Computed values

Zr2CSn MAX phase
functional: PBEsol
volume: 17.6 Å³ per atom

GaAlSb2 (space group R3m), (11-20) surface, 4.4 Å film
functional: SevenNet-l3i5 (machine-learned potential)
surface energy: 0.40 J/m²

vanadium(II) selenide (11-20) (space group P63/mmc), 5.5 Å thick
functional: r2SCAN+rVV10
remark: not the ground state; doubtful: it includes the strain energy of another functional's geometry
surface energy: 1.44 J/m²

Mo1 Nb1 (100) (space group Cmmm), 6.5 Å thick
functional: SevenNet-l3i5 (machine-learned potential)
surface energy: 2.46 J/m²

C1 Ge1 Si1 Sn1 (space group P3m1), point defect Sb(Sn), sublattice concentration 1/9
functional: PBE+D3
density of states within about 0.4 eV of the Fermi level: 0.123 states/eV per atom

As1 S1 Se2 Tl3 (010) (space group Cm), 14.4 Å thick
functional: WC
computed band gap: 1.01 eV

chalcopyrite silver selenogallate (110), 8.6 Å thick
functional: PBE
surface energy: 0.25 J/m²

ordered In0.6Al0.4As (space group Imm2)
functional: PBEsol
formation energy: -0.29 eV per atom

Cu3Au-type ZrIr3
functional: r2SCAN
density of states within about 0.2 eV of the Fermi level: 0.648 states/eV per atom
mean Fermi velocity: 5.232 10⁵ m/s

IrSbTe (space group Pca21), (100) surface, 9.6 Å film
functional: r2SCAN
computed smallest direct gap: 0.430 eV

ordered Mg2Si0.5Ge0.5 (101) (space group P4/mmm), 3.6 Å thick
functional: HSE03
computed smallest direct gap: 1.116 eV

vanadium(IV) selenide (space group P-3m1), freestanding sheet, number of layers: 1
functional: vdW-DF-cx
remark: not the ground state
work function: 5.05 eV
experimental value: VSe2 (P-3m1): work function 5 eV (film, 1 layer, 300 K, synchrotron photoemission)